{"compound": "RbPt2Se3", "space_group": "R-3m", "method": "DFT-HSE06", "calculated minimum direct energy gap [eV]": 1.72, "calculated fundamental gap including spin–orbit effects [eV]": 1.57}
{"compound": "GaSiTe", "space_group": "R-3m", "method": "DFT-HSE06", "calculated minimum direct energy gap [eV]": 1.50}
{"compound": "beta-TaON", "space_group": "P21/c", "method": "DFT-HSE06", "calculated minimum direct energy gap [eV]": 3.40, "calculated fundamental gap including spin–orbit effects [eV]": 3.16, "D_calc [g/cm3]": 11.01, "energy above the convex hull of competing phases [meV/atom]": -38, "observed": "smallest direct gap = 2.67 eV (powder, optical), band gap = 2.5 eV (approximate value)"}
{"compound": "ordered ZnSe0.8S0.2", "space_group": "Imm2", "method": "DFT-HSE06", "calculated minimum direct energy gap [eV]": 2.57, "calculated fundamental gap including spin–orbit effects [eV]": 2.47, "observed": "ZnSe0.8S0.2 (P63mc): band gap = 2.84 eV (nanostructure, UV-vis absorption edge)"}
{"compound": "BaMgSbF", "space_group": "P4/nmm", "method": "DFT-r2SCAN", "calculated minimum direct energy gap [eV]": 1.57}
{"compound": "LaSeI", "space_group": "R-3m", "method": "DFT-HSE06", "calculated minimum direct energy gap [eV]": 3.55}
{"compound": "Pr2CF2", "space_group": "P-3m1", "method": "HSE06+D3", "remark": "4f levels left out", "calculated minimum direct energy gap [eV]": 1.54}
{"compound": "SiNCl", "space_group": "Pca21", "method": "DFT-HSE06", "calculated minimum direct energy gap [eV]": 6.94, "D_calc [g/cm3]": 2.22, "energy above the convex hull of competing phases [meV/atom]": -12}